First-principles data

| Formula | Space group | System | measured | Theory | Remark | Result |
|---|---|---|---|---|---|---|
| Sb2SeTe2 | R3m | - | Sb2SeTe2 (R-3m): bulk modulus = 44 GPa (powder, high-pressure X-ray diffraction) | PET-OMAD-S+D3(BJ) (machine-learned potential) | - | bulk modulus B_0 51 GPa |
| Al₅InAs₃P₃ | P1, triclinic | +2.4% strain applied along the [100] axis | - | PBE0@PBE | - | computed lowest direct bandgap 2.953 eV |
| ordered Sn₀.₅Si₀.₅O₂ | F4̄3m, cubic | same cell size and shape as TiSiO₄ | - | HSE06+D3(BJ) | - | computed lowest direct bandgap 5.631 eV |
| delta-MoN | P63mc | -2.4% biaxial strain in the (0001) plane | - | GGA-PBE | - | density of electronic states g(E) within roughly 0.4 eV on either side of the Fermi level 0.438 states/eV per atom; strain energy 23.64 meV per atom; half-trace of the in-plane stress tensor (compression negative) -15.59 GPa |
| Fe₄Co₂PtNi | C2/m, monoclinic | -2% isotropic strain within the (001) plane | - | PET-OMat-S (machine-learned potential) | - | strain energy 10.84 meV per atom; half-trace of the in-plane stress tensor (compression negative) -7.597 GPa |
| Cu₈VO₆ | P6₃cm, hexagonal | - | - | PBE+U | - | volume 13 Å^3/atom |
| lime (CaO) | - | - | volume = 13.92 Å³/atom (298 K, diffraction) | WC | - | volume 14 Å^3/atom |
| tin(II) oxide (SnO) | Pmn2₁, orthorhombic | -0.5% isotropic strain within the (010) plane | - | PBE+D3(BJ) | - | strain energy 0.348 meV per atom; half-trace of the in-plane stress tensor (compression negative) -0.377 GPa |
| InGaAlSb₃ | P3m1, trigonal | +1.2% strain applied along the [112̄0] axis | - | GGA-PBEsol | - | strain energy 0.674 meV per atom; σ (uniaxial, tension positive) 0.699 GPa |
| InGaN2 | P3m1 | - | In0.5Ga0.5N (alloy, wurtzite, P63mc): band gap = 1.75 eV (film, 295 K, optical absorption) | r²SCAN | - | computed lowest direct bandgap 0.660 eV |
| zinc-blende cadmium(II) telluride | F4̄3m, cubic | - | band gap = 1.44 eV (298 K) | GGA-PBEsol | - | computed lowest direct bandgap 0.622 eV |
| titanium(IV) oxide (TiO₂) | P4₂/nmc, tetragonal | - | - | GGA-PBE | doubtful: the cell is unstable against strain in DFT | second-order elastic constant C11 204.9 GPa; second-order elastic constant C12 355.7 GPa; second-order elastic constant C13 55.45 GPa; second-order elastic constant C33 117.5 GPa; second-order elastic constant C44 -136.4 GPa |